DFT results

β-NiAl, (110)-oriented surface, 10.2-Å-thick slab
functional: LDA
workfunction: 4.83 eV
expt.: work function = 4.8 eV (single crystal, (110) face)

VCoSi (space group Pnma), (010)-oriented surface, 7.0-Å-thick slab
functional: r2SCAN
workfunction: 4.79 eV

ZrTiSi2 (space group Pmn21), (100)-oriented surface, 3.7-Å-thick slab
functional: PBEsol
workfunction: 4.07 eV

TiSi (space group P63/mmc), (10-10) surface, 11.8 Å film
functional: WC
workfunction: 4.32 eV

MoSeTe, bromine-on-tellurium substitution (site 1 of 2) in a sheet, Br doping level: 25%
functional: PBEsol
remark: doubtful
workfunction: 4.78 eV

orthorhombic FeSe2, (100)-oriented surface, 16.5-Å-thick slab
functional: PBEsol
workfunction: 5.04 eV

α-NbPd3, (100)-oriented surface, 3.9-Å-thick slab
functional: PBE
workfunction: 4.83 eV

Ti3Pb, (0001) film, about 10 Å thick, with Al for the outermost Pb
functional: PBEsol
workfunction: 4.33 eV

tetragonal WSi2 (space group I4/mmm), (001) surface, 15.6 Å film
functional: r2SCAN+SOC
workfunction: 4.63 eV
expt.: WSi2 (I4/mmm): work function = 4.62 eV

Co2C (space group Pnnm), (100)-oriented surface, 10.8-Å-thick slab
functional: LDA
workfunction: 4.98 eV

SnO2, (100) film, about 11 Å thick, with Se for the outermost O
functional: PBE+D3
remark: doubtful
workfunction: 5.35 eV

Si4CGe3 (space group Cm), (010)-oriented surface, 5.5-Å-thick slab
functional: LDA
workfunction: 5.13 eV